Computed values

Compound	Symmetry	Case	Method	Remark	Result	measured
AuNiPtTa	I-4m2	-	r2SCAN	-	enthalpy of formation -0.32 eV/atom	-
Rb2S2Te	Cmc21	+2% (001) biaxial strain	PBEsol	-	lowest Γ-point phonon frequency excluding acoustic modes (imaginary reported as negative) 43.43 cm-1	-
B19 IrW	-	+0.75% (100) biaxial strain	HSE06	-	cell volume per atom 14.9 Å³/atom	unstrained IrW (Pmma): volume = 14.78 Å³/atom (diffraction)
Co2GeS4	I-42m	-	r2SCAN	-	polycrystalline transverse sound velocity 2.754 km/s; elastic Debye temperature θD 334.2 K	-
Ir2Rh	Immm	-	LDA	-	DOS within ~0.2 eV of EF 0.941 states/eV per atom; average Fermi velocity 5.805 10⁵ m/s	-
ordered Hf0.5Zr0.5S1.5Te0.5	P3m1	-	rVV10	without LO-TO splitting	maximum zone-center phonon frequency (no LO-TO splitting) 315 cm-1	-
Al7AsN2P4	R3m	-	r2SCAN	-	enthalpy of formation -0.67 eV/atom	-
Ti2Ga3N5	Imm2	-	HSE06	-	DOS within ~0.2 eV of EF 0.158 states/eV per atom	-
AuInO4Ra2	P4/mmm	(110)-plane biaxial strain: +1.5%, cell clamped out of plane	B3PW91	-	calculated Eg^dir 2.909 eV	-
Cu4KNb2S8Tl	Pm	-	HSE06	-	calculated Eg^dir 2.583 eV	-
GaGdIr3Y	R3m	4 GPa	PET-OMat-S (machine-learned potential)	without LO-TO splitting	maximum zone-center phonon frequency (no LO-TO splitting) 279 cm-1	-
BrCl2F4IK4	Amm2	-	SevenNet-0 (machine-learned potential)	-	enthalpy of formation -1.89 eV/atom	-